Computed values

Within r²SCAN+rVV10, hexagonal RbBeAs (space group P6_3/mmc) is found to have a volume of 24.1 Å3/atom. Within DFT (r2SCAN), RbTa(AsO4)2 (space group P-3) is found to have a volume of 16.8 Å3/atom. Within DFT (r2SCAN), antiperovskite Ni3ZnN is found to have a volume of 10.3 Å3/atom. tetragonal EuSe2 (space group P4/nmm) was studied in DFT (r2SCAN), where its volume equals 24.6 Å3/atom. tetragonal URh2Zn2 (space group I4/mmm) was studied in DFT (r2SCAN), where its volume equals 15.9 Å3/atom. tetragonal TiCuAl4 (space group P4/nmm) was studied in DFT (r2SCAN), where its volume equals 14.7 Å3/atom. monoclinic NaGaF4 (space group C2) was studied in DFT (r2SCAN), where its volume equals 14.7 Å3/atom. rhombohedral AgSb2Te4 (space group R-3m) was studied in r²SCAN+rVV10, where its volume equals 29.9 Å3/atom. Within DFT (r2SCAN), orthorhombic BaCaMgGe2 (space group Amm2) is found to have a volume of 27.4 Å3/atom. hexagonal PrPdP (space group P6_3/mmc) was studied in DFT (r2SCAN), where its volume equals 20.6 Å3/atom. ZrPd (space group Cmcm) was studied in DFT (r2SCAN), where its volume equals 19.0 Å3/atom. orthorhombic BaTh3Ir2Pt2 (space group Pmmn) was studied in r²SCAN+rVV10, where its volume equals 24.8 Å3/atom. orthorhombic Na2SiS3 (space group Cmc2_1) was studied in r²SCAN+rVV10, where its volume equals 23.5 Å3/atom. tetragonal CsNaPd4P4 (space group P4/mmm) was studied in DFT (r2SCAN), where its volume equals 20.2 Å3/atom. Within r²SCAN+rVV10, rhombohedral NaScSe2 (space group R-3m) is found to have a volume of 22.6 Å3/atom. tetragonal Ca3Si4 (space group P-4m2) was studied in DFT (r2SCAN), where its volume equals 22.1 Å3/atom. trigonal LiTiON (space group P-3m1) was studied in r²SCAN+rVV10, where its volume equals 10.1 Å3/atom. Within rev-vdW-DF2, cubic Li3CuO2 (space group Pn-3m) is found to have a volume of 9.2 Å3/atom. cubic CeRh2In (space group Fm-3m) was studied in DFT (PBE), where its volume equals 19.2 Å3/atom. When Pt3Sn (Pm-3m) is measured, the volume is 16.00 Å³/atom (diffraction). Within DFT (r2SCAN), tetragonal Pt3Sn (space group I4/mmm) is found to have a volume of 16.4 Å3/atom. CeRuGe (space group P4/nmm) was studied in DFT (r2SCAN), where its volume equals 21.1 Å3/atom. SrLu2O4 (space group Pnma) was studied in r²SCAN+rVV10, where its volume equals 13.8 Å3/atom. Within DFT (r2SCAN), tetragonal Na8O3(O2) (space group P4/mmm) is found to have a volume of 14.3 Å3/atom. rhombohedral Zn2ScO2N (space group R-3m) was studied in HSE06+D3, where its volume equals 11.5 Å3/atom.